MoRe2O9 (No. 123) | MACE-MPA-0 (machine-learned potential) (remark: without LO-TO splitting) | ω_max(Γ) 716 1/cm
Ca2HgSb (No. 225), (111) biaxial strain, ε∥ = +3%, ε⊥ = 0 | PET-OMat-S (machine-learned potential) | energy difference ΔE with respect to the unstrained lattice 11.54 meV/atom | average in-plane normal stress (+ tensile, − compressive) 2.017 GPa
FeCoPd (No. 156), +2% uniaxial strain parallel to [0001] | DFT (PBEsol) | average DOS within approximately ±0.2 eV of the Fermi level 1.221 states/eV per atom | Fermi velocity averaged over the Fermi surface 2.428 10⁵ m/s | spin polarization around the Fermi energy -72.19 % | highest spin magnetic moment among all atomic sites 2.688 Bohr magnetons | energy difference ΔE with respect to the unstrained lattice 3.241 meV/atom | axial stress under uniaxial loading (tensile positive) 4.087 GPa
PbReS2Se2 (No. 156), under 1.5 GPa pressure | DFT (PBEsol) | average DOS within approximately ±0.2 eV of the Fermi level 0.834 states/eV per atom
BaPbNb2O6 (No. 123) | DFT (PBEsol) | average DOS within approximately ±0.2 eV of the Fermi level 0.292 states/eV per atom
B1 aluminum nitride | DFT (PBEsol) | total (electronic + ionic) dielectric constant 18.6 [experiment: AlN (phase not stated): static permittivity = 9 (gate dielectric)]
NbW2MoSe8 (No. 25), -1.2% uniaxial strain parallel to [001] | GFN1-xTB (tight binding) | energy difference ΔE with respect to the unstrained lattice 1.207 meV/atom | axial stress under uniaxial loading (tensile positive) -1.736 GPa
Y2In3AlN6 (Pmm2), at 4 GPa | DFT (PBEsol) | V/N 12.3 Å³/atom
hexagonal-diamond Ge (P63/mmc), +3.6% biaxial strain in the (0001) plane, other dimensions held | DFT (PBEsol) (remark: without LO-TO splitting) | ω_max(Γ) 277 1/cm [experiment: unstrained Ge (4-layer polytype, P63/mmc): highest zone-centre phonon = 299 cm⁻¹ (powder, Raman)]
ZrTa2 (No. 69) | DFT (PBE) (remark: without LO-TO splitting) | ω_max(Γ) 140 1/cm
GeBiSbTe4, two-dimensional structure, in-plane εxx = εyy = -1% | DFT (PBE) (remark: without LO-TO splitting) | ω_max(Γ) 182 1/cm
Pr2CoC4 (No. 72) | DFT (PBE) | ΔHf -0.14 eV per atom